Computed values

SrLa2Hg3 [No. 123]; r2SCAN (remark: without LO-TO splitting); maximum zone-center phonon frequency (no LO-TO splitting) 105 cm^-1
NiPtGe [F-43m]; PET-OMat-S (machine-learned potential) (remark: without LO-TO splitting); maximum zone-center phonon frequency (no LO-TO splitting) 234 cm^-1
SnSi7 [Cm], +0.8% biaxial strain in the (001) plane; GFN1-xTB (tight binding) (remark: without LO-TO splitting); maximum zone-center phonon frequency (no LO-TO splitting) 463 cm^-1
La4Pt3O8 [I4/mmm], on the lattice of La4Ni3O8; PBEsol (remark: without LO-TO splitting); maximum zone-center phonon frequency (no LO-TO splitting) 821 cm^-1
HgSnAs2 [No. 122]; PET-OMat-S (machine-learned potential) (remark: without LO-TO splitting); maximum zone-center phonon frequency (no LO-TO splitting) 209 cm^-1
SrCaNCl [P63mc]; PBEsol (remark: without LO-TO splitting); maximum zone-center phonon frequency (no LO-TO splitting) 481 cm^-1
RbBrF2 [No. 194]; LDA (remark: without LO-TO splitting); maximum zone-center phonon frequency (no LO-TO splitting) 528 cm^-1
Cu2CdSiSe4 [No. 31], +3% strain along the [010] axis, no transverse cell relaxation; r2SCAN (remark: without LO-TO splitting); maximum zone-center phonon frequency (no LO-TO splitting) 399 cm^-1
Mg4TeSe3 [No. 221], (111) biaxial strain, ε = -1%; r2SCAN (remark: without LO-TO splitting); maximum zone-center phonon frequency (no LO-TO splitting) 280 cm^-1
MnP-type NiSi, (100) biaxial strain, ε = -1%; PBEsol (remark: without LO-TO splitting); maximum zone-center phonon frequency (no LO-TO splitting) 420 cm^-1; vs experiment: NiSi (Pnma): highest zone-centre phonon 398 cm⁻¹ (film, Raman scattering at room temperature)
Mg2SiO4 [No. 227], +3% (110) biaxial strain, out-of-plane dimension fixed; r2SCAN+D4 (remark: without LO-TO splitting); maximum zone-center phonon frequency (no LO-TO splitting) 791 cm^-1; vs experiment: unstrained Mg2SiO4 (Fd-3m): highest zone-centre phonon 834 cm⁻¹ (Raman)
LaCuAl6 [No. 123]; PBEsol (remark: without LO-TO splitting); maximum zone-center phonon frequency (no LO-TO splitting) 434 cm^-1
CoAs2O6 [No. 162]; r2SCAN (remark: not the ground state; without LO-TO splitting); maximum zone-center phonon frequency (no LO-TO splitting) 733 cm^-1
Ir2AgAuSn8 [I4/mmm]; r2SCAN (remark: without LO-TO splitting); maximum zone-center phonon frequency (no LO-TO splitting) 169 cm^-1
LaCoAl6 [P4/mmm]; PET-OMAD-S (machine-learned potential) (remark: without LO-TO splitting); maximum zone-center phonon frequency (no LO-TO splitting) 404 cm^-1
LaBiAl2O6 [Imm2], -3% uniaxial strain along [100]; r2SCAN (remark: without LO-TO splitting); maximum zone-center phonon frequency (no LO-TO splitting) 784 cm^-1
Be4SeTe3 [P-4m2], at 6 GPa; LDA (remark: without LO-TO splitting); maximum zone-center phonon frequency (no LO-TO splitting) 615 cm^-1
CdZnGe2Sb4 [I-4]; PBEsol (remark: without LO-TO splitting); maximum zone-center phonon frequency (no LO-TO splitting) 218 cm^-1
NbCr3 [Immm], on the lattice of VCr3; HSE06 (remark: without LO-TO splitting); maximum zone-center phonon frequency (no LO-TO splitting) 408 cm^-1
CdGaBiTe [No. 160]; PET-OMAD-S (machine-learned potential) (remark: without LO-TO splitting); maximum zone-center phonon frequency (no LO-TO splitting) 182 cm^-1
C54 RuAl2, at 3 GPa; HSE06 (remark: without LO-TO splitting); maximum zone-center phonon frequency (no LO-TO splitting) 489 cm^-1
Ag2CO3 [No. 11]; PET-OMAD-S (machine-learned potential) (remark: without LO-TO splitting); maximum zone-center phonon frequency (no LO-TO splitting) 1479 cm^-1
CoNi7 [No. 225], cell parameters taken from CoIr7; PBEsol (remark: without LO-TO splitting); maximum zone-center phonon frequency (no LO-TO splitting) 126 cm^-1
cubic RbCaCl3; LDA (remark: without LO-TO splitting); maximum zone-center phonon frequency (no LO-TO splitting) 315 cm^-1